DFT results

With r2SCAN meta-GGA, we obtain for ordered Mg₀.₈Cd₀.₂Te (space group No. 160) an E_f of -1.0 eV atom⁻¹.

With HSEsol, we obtain for an atomically thin sheet of GeS an E_vac − E_VBM of 5.5 eV.

With DFT-LDA, we obtain for AgInTi₂ (space group No. 99) (uniaxial [100] strain of +1%) a lowest zone-center optical phonon frequency (negative if imaginary) of 120.5 1/cm.

With PBE0@PBE, we obtain for ordered WS₀.₅Se₁.₅ (space group No. 156) a theoretical smallest valence-to-conduction band gap at the same k-point of 2.228 eV.

With MACE-MPA-0 (machine-learned potential), we obtain for NiW₃ (space group No. 225) an E_f of 0.3 eV atom⁻¹.

With PET-MAD-S 1.6 (machine-learned potential), we obtain for AgAl₃ (space group No. 187) an E_f of 0.0 eV atom⁻¹.

Calculations on In₂O₃ (space group No. 167) (under an applied pressure of 15 GPa) with MACE-MPA-0+D3(BJ) (machine-learned potential) yield a volume of 12 Å³ per atom. Experimentally, In2O3 (R-3c) at ambient pressure has a volume of 12.61 Å³/atom (diffraction).

With rVV10, we obtain for In₂N₄ScY (space group No. 166) (remark: doubtful: it includes the strain energy of another functional's geometry) an E_f of -0.8 eV atom⁻¹.

With MACE-MPA-0 (machine-learned potential), we obtain for gamma′-AlCu₃ a volume of 12 Å³ per atom.

Calculations on ordered Zr₀.₅Ti₀.₅O₂ (space group No. 115) with GW (G0W0 from PBEsol) yield a theoretical smallest valence-to-conduction band gap at the same k-point of 4.056 eV. Experimentally, Zr0.5Ti0.5O2 (alloy, Pbcn) has a band gap of 3.65 eV (diffuse reflectance at room temperature).

With DFT-LDA, we obtain for MgSSeSn (space group No. 160) a volume of 22 Å³ per atom.

Calculations on an atomically thin sheet of BiSbTe₃ with PBE+D3(BJ) yield an E_vac − E_VBM of 5.1 eV.

With DFT (PBEsol), we obtain for ZnSiO3 (space group R32) (+4.5% uniaxial strain along [11-20]) a volume of 9 Å³ per atom. Experimentally, unstrained ZnSiO3 (C2/c) has a volume of 11.05 Å³/atom (diffraction).

With DFT (PBE), we obtain for H₂INNa₂ (space group No. 6) a volume of 18 Å³ per atom.

Calculations on O₆Pb₂RuSb (space group No. 123) (under an applied pressure of 4 GPa) with DFT (PBE) yield a volume of 13 Å³ per atom.

Calculations on ordered AgInI₀.₅Cl₀.₅Br (space group No. 99) with r2SCAN meta-GGA yield an E_f of -0.6 eV atom⁻¹.

With DFT (PBEsol), we obtain for NiPtRuSi₆ (space group No. 44) a density of states within about 0.2 eV of the Fermi energy of 0.245 states/eV per atom.

With DFT (PBE), we obtain for PtSiW (space group No. 62) a theoretical bandgap energy of 0.0 eV.

With DFT (PBEsol), we obtain for CdCu₂Te₄Ti (space group No. 121) (uniaxial [110] strain of +1%) a volume of 29 Å³ per atom.

With AM05, we obtain for a sheet of ZrSnS4 an electron affinity of 6.4 eV.

With DFT (PBEsol), we obtain for O₂Si (space group No. 227) (uniaxial [001] strain of +2.4%) a volume of 17 Å³ per atom. Measurements on unstrained O2Si (Fd-3m) find a volume of 15.04 Å³/atom (diffraction).

Calculations on CNNbW (space group No. 6) with DFT (PBEsol) yield a volume of 11 Å³ per atom.

Calculations on CSi (space group No. 156) with PET-MAD-S 1.6 (machine-learned potential) yield a bulk modulus B0 of 199 GPa. When CSi (β (cubic), F-43m) is measured, the bulk modulus is 224 GPa.

With DFT (PBEsol), we obtain for AlTa (space group No. 123) a lowest zone-center optical phonon frequency (negative if imaginary) of 218.5 1/cm.